Ti₂W₄Ni₃B₆ (space group Immm)
functional: DFT-r2SCAN
atomic volume: 10.2 Å³/atom

PrNi₂Si₂ (space group I4/mmm)
functional: DFT-PBE
atomic volume: 16.1 Å³/atom
expt.: volume = 15.77 Å³/atom (diffraction)

K₂HfSe₃ (space group C2/c)
functional: DFT-PBE
volumetric mass density: 4.13 g cm⁻³
E_coh per atom: 4.02 eV atom⁻¹

SmMnB₂ (space group Pnma)
functional: DFT-r2SCAN
remark: 4f moments left out
magnetic moment per atom: 0.54 μB per atom

RbBaSb (space group F4̄3m)
functional: r2SCAN+rVV10
volumetric mass density: 3.94 g cm⁻³
E_coh per atom: 2.86 eV atom⁻¹

HgMo₃Se₃ (space group P6₃/m)
functional: DFT-r2SCAN
magnetic moment per atom: 0.00 μB per atom

ScRh₂Sb (space group Fm3̄m)
functional: DFT-r2SCAN
formation energy from the elements: -0.82 eV atom⁻¹

NaLi2YP2 (space group P-3m1)
functional: DFT-PBEsol
formation energy from the elements: -0.94 eV atom⁻¹

K₃Cu₄F₁₂ (space group P4/mmm)
functional: DFT-r2SCAN
magnetic moment per atom: 0.00 μB per atom

NiMnI₄ (space group Imma)
functional: r2SCAN+U
volumetric mass density: 5.19 g cm⁻³
formation energy with respect to competing phases: 16 meV per atom

GaSbTeBr₄ (space group P1̄)
functional: the learned potential PET-MAD, at its own relaxed structure and not DFT's
average atomic volume at the MLIP-relaxed geometry: 37.52 Å³/atom
MLIP formation energy of the MLIP-relaxed structure: -0.683 eV atom⁻¹
MLIP E_hull (MLIP-relaxed structure): 28 meV per atom

VMnP2 (space group Pmc21)
functional: DFT-r2SCAN
calculated energy band gap: 0.00 eV

Tl₃AgSe₂ (space group P2₁/m)
functional: DFT-r2SCAN
magnetic moment per atom: 0.00 μB per atom

monoclinic NiP₂ (space group C2/c)
functional: DFT-r2SCAN
volumetric mass density: 4.55 g cm⁻³
formation energy with respect to competing phases: 20 meV per atom
E_coh per atom: 4.22 eV atom⁻¹
expt.: density = 4.576 g/cm³ (x-ray)

CsPbTaO5 (space group C2/m)
functional: DFT-r2SCAN
magnetic moment per atom: 0.00 μB per atom

CsP₂O₄N (space group Pmn2₁)
functional: DFT-HSE06
calculated direct band gap: 6.50 eV